compound & space group & system & experiment & functional & remark & result \\
\hline
monoclinic ordered Sb₂Te₁.₅Se₁.₅ & Cm, #8 & start: r²SCAN & Sb2Te1.5Se1.5 (alloy): optical gap 0.09 eV (optical properties) & GW (G₀W₀@r2SCAN) & - & calculated E_gap 0.10 eV \\
half-Heusler ZrPdSn & - & - & - & G₀W₀@r2SCAN & - & calculated G₀W₀ gap 0.68 eV \\
tetragonal CrAlSi & I4mm, #107 & - & - & r2SCAN & the magnetic order is undecided & max. atomic moment 1.28 Bohr magnetons; spontaneous magnetization 0.00 T; abs(P(EF)) 0.00 %; energy of the lowest non-ferromagnetic order relative to the ferromagnetic state -2 meV per magnetic atom \\
RaZn(CO3)2 & R-3 & - & - & r2SCAN & - & G-modulus 26 GPa; Young's modulus 69 GPa \\
Y3Ga5O12 & Ia-3d & - & band gap 6.6 eV (garnet, 298 K), optical gap 5.93 eV (8 K, host exciton peak) & HSE06 & - & calculated smallest valence-to-conduction band separation at the same k-point 5.35 eV; calculated Eg^SOC 5.34 eV \\
orthorhombic CeRuGa₂ & Cmcm, #63 & - & - & r2SCAN & - & mass density 8.54 g/cm3; formation energy with respect to competing phases 5 meV atom⁻¹; cohesive energy per atom 4.65 eV/atom; N(EF) 0.51 per eV per atom \\
monoclinic Y₂RuO₆ & P2₁/c, #14 & (011) slab & - & r2SCAN+rVV10 & - & γ_surf 0.97 J m-2 \\
tetragonal Ti₅GeSi₂ & I4/mcm, #140 & - & - & r2SCAN & - & max. atomic moment 0.44 Bohr magnetons; spontaneous magnetization 0.00 T; abs(P(EF)) 0.00 %; energy of the lowest non-ferromagnetic order relative to the ferromagnetic state -17 meV per magnetic atom \\
orthorhombic LiPt₂Ge & Cmcm, #63 & - & - & r2SCAN & - & mean energy for a set of vacant lattice sites 0.91 eV \\
SnSiO3 & P2/c & - & - & r2SCAN & - & V/N 14.9 Å3/atom \\
monoclinic Zr₃AsTe₃ & P2₁/m, #11 & - & - & r2SCAN+rVV10 & - & mass density 6.69 g/cm3; formation energy with respect to competing phases 20 meV atom⁻¹; cohesive energy per atom 5.22 eV/atom; N(EF) 0.46 per eV per atom \\
MnSn3Ge8Te12 & Cm & - & - & r2SCAN+rVV10 & the magnetic order is undecided & net magnetic moment μ 0.00 μ_B/atom \\
rhombohedral ordered Cd₀.₈Zn₀.₂S & R3m, #160 & - & - & HSE06 & - & net magnetic moment μ 0.00 μ_B/atom \\
orthorhombic GaNb₃O₉ & Pmc2₁, #26 & - & - & r2SCAN & - & mass density 5.21 g/cm3; formation energy with respect to competing phases 90 meV atom⁻¹; cohesive energy per atom 6.32 eV/atom \\
orthorhombic KBi₂CuS₄ & Cmc2₁, #36 & - & - & r2SCAN & - & net magnetic moment μ 0.00 μ_B/atom \\
CuZn3InS5 & P1 & - & - & the study of doping limits (r2SCAN, against HSE06's band edges) & - & n-type doping limit below the CBM 0.64 eV; EF − EV at the p-type doping limit 0.52 eV \\
orthorhombic TmCuGa & Imm2, #44 & - & - & r2SCAN & - & bulk modulus K 94 GPa \\
rhombohedral Mn₆Fe₇ & R3̄m, #166 & - & - & r2SCAN & - & V/N 12.9 Å3/atom \\
monoclinic Pb₃TiO₅ & P2₁, #4 & - & - & r2SCAN & - & net magnetic moment μ 0.00 μ_B/atom \\
orthorhombic Sc₄HgS₂ & Cmcm, #63 & - & - & r2SCAN+rVV10 & - & mass density 5.27 g/cm3; formation energy with respect to competing phases 4 meV atom⁻¹; cohesive energy per atom 4.83 eV/atom; N(EF) 0.62 per eV per atom \\
Rh16Pt7Cu & Cm & (20-1) surface & - & r2SCAN & - & γ_surf 2.41 J m-2 \\
monoclinic BaPbSi₂O₆ & P2₁, #4 & (001) slab & - & r2SCAN+rVV10 & - & ionization potential (semilocal DFT) 5.08 eV; electron affinity (semilocal DFT) 1.13 eV \\
rhombohedral Y₂AuAl₆Ge₄ & R3̄m, #166 & - & - & r2SCAN & - & E_form -0.50 eV/atom \\
gahnite (zinc aluminate) & - & - & - & HSE06 & - & calculated smallest valence-to-conduction band separation at the same k-point 6.04 eV \\
Ta2Ga3Al3 & P-4m2 & - & - & r2SCAN & - & G-modulus 108 GPa; Young's modulus 259 GPa \\
monoclinic silver(I,III) oxide & P2₁/c, #14 & - & - & r2SCAN & - & bulk modulus K 76 GPa \\
crednerite (CuMnO₂) & - & - & - & r2SCAN+U & - & G-modulus 46 GPa; Young's modulus 122 GPa \\
trigonal Rh₃Sn₂ & P3̄m1, #164 & (202̄1) slab & - & r2SCAN & - & E_vac − EF 4.41 eV \\
Y4Pt3 & R-3 & - & - & r2SCAN & - & bulk modulus K 92 GPa \\
tetragonal ZnBeSi₂N₄ & I4̄, #82 & - & - & HSE06 & - & calculated smallest valence-to-conduction band separation at the same k-point 4.93 eV \\
orthorhombic Ba₂Ge₂Te₅ & Pna2₁, #33 & - & - & r2SCAN+rVV10 & - & V/N 34.3 Å3/atom \\
trigonal Cu₁₈Sc₁₇TiO₃₆ & P3̄m1, #164 & - & - & r2SCANh & - & calculated E_gap 1.97 eV \\